Task: estimate the HSEsol result for monoclinic HfZr3O8 in C2/m.
Answer: computed lowest direct bandgap 5.201 eV

Q: What does PBEsol0 give for tetragonal Al5P2As2Sb in I-4m2?
A: The computed lowest direct bandgap is 2.309 eV.

Q: What does HSE06@PBE give for SnSi2Ge3 in Imm2 (-3% uniaxial strain along [010], other dimensions held)?
A: The computed lowest direct bandgap is 1.057 eV.

Q: What does HSEsol give for tetragonal scandium niobate (ScNbO4) in P-4m2?
A: The computed lowest direct bandgap is 3.439 eV.
In the lab, ScNbO4 (monoclinic wolframite-type, P2/c) shows a band gap of 4.8 eV (powder, UV-vis diffuse reflectance).

Task: estimate the PBEsol result for monoclinic TaNbO5 in P2_1/m (+1.6% biaxial strain in (001), no Poisson relaxation).
Answer: computed lowest direct bandgap 2.761 eV

Task: estimate the MS2 result for a two-dimensional (2D) nanosheet of SbGaSe2Te.
Answer: computed lowest direct bandgap 1.063 eV

Q: What does PBEsol give for Ge3N4 in I-43d (-1.5% biaxial strain in the (111) plane)?
A: The computed lowest direct bandgap is 2.121 eV.

Task: estimate the HSE06@PBE result for trigonal Ga2AlN3 in P3m1 (+2.4% uniaxial strain parallel to [11-20]).
Answer: computed lowest direct bandgap 3.834 eV
Experimentally, Ga2AlN3 (alloy, P63mc) has a band gap of 4.09 eV (film, photoluminescence peak).

Q: What does PBEsol give for YScGaN3 in Cm (+1.5% biaxial strain in the (001) plane)?
A: The computed lowest direct bandgap is 0.770 eV.

Q: What does WC give for orthorhombic KCu2TaSe4 in Ama2 (biaxial ε∥ = -1%, (010) plane)?
A: The computed lowest direct bandgap is 1.673 eV.

Q: What does HSE06 give for orthorhombic W2MoSi6 in C222 (biaxial ε∥ = +2%, (001) plane)?
A: The computed lowest direct bandgap is 0.802 eV.

Task: estimate the PBE0@PBE result for chalcopyrite zinc tin phosphide in I-42d (+3% uniaxial strain parallel to [001]).
Answer: computed lowest direct bandgap 2.138 eV
When unstrained ZnSnP2 (I-42d) is measured, the band gap is 1.67 eV (295 K, band-to-band photoluminescence).

Task: estimate the r2SCAN result for Sc3Ga2Al3N8 in P3m1.
Answer: computed lowest direct bandgap 3.180 eV

Task: estimate the HSE06@PBE result for magnesium metagermanate ilmenite (-0.75% uniaxial strain parallel to [11-20]).
Answer: computed lowest direct bandgap 6.197 eV
Experimentally, unstrained MgGeO3 (Pbca) has an optical gap of 5.68 eV (polycrystal, 295 K, diffuse reflectance).

Task: estimate the HSE06@PBE result for orthorhombic Ba2SI2 in Ibam (+1.5% uniaxial strain parallel to [010]).
Answer: computed lowest direct bandgap 3.639 eV

Q: What does PBE0 give for Al2AsSb in R3m (-1% biaxial strain in the (11-20) plane)?
A: The computed lowest direct bandgap is 1.705 eV.

Q: What does HSE06@PBE give for tetragonal RuIn3 in P4_2/mnm?
A: The computed lowest direct bandgap is 1.117 eV.

Task: estimate the HSE06@PBE result for trigonal SnSi7C8 in P3m1 (biaxial ε∥ = +1.6%, (0001) plane).
Answer: computed lowest direct bandgap 3.726 eV

Task: estimate the PBE0@PBE result for GeSiO4 in C2 (at 3 GPa).
Answer: computed lowest direct bandgap 7.142 eV

Task: estimate the r2SCAN result for cubic CsO4Cl (-0.5% uniaxial strain parallel to [110]).
Answer: computed lowest direct bandgap 6.328 eV

Q: What does HSE06@PBE give for rhombohedral cadmium chloride (CdCl2) in R-3m (biaxial ε∥ = +2%, (0001) plane)?
A: The computed lowest direct bandgap is 4.672 eV.
As measured, unstrained CdCl2 (R-3m) has a band gap of 6.4 eV (single crystal, near-normal-incidence reflectance).

Q: What does GW (G0W0 from PBE) give for monoclinic ScYAl2N4 in Pm (using the ScInAl2N4 cell parameters)?
A: The computed lowest direct bandgap is 3.860 eV.

Task: estimate the HSE06@PBE result for rock-salt NaBr in Fm-3m (+2.4% biaxial strain in the (001) plane, other dimensions held).
Answer: computed lowest direct bandgap 5.024 eV
Experiment gives unstrained NaBr (Fm-3m) a band gap of 7.1 eV.

Task: estimate the HSE06 result for S in P3221.
Answer: computed lowest direct bandgap 3.692 eV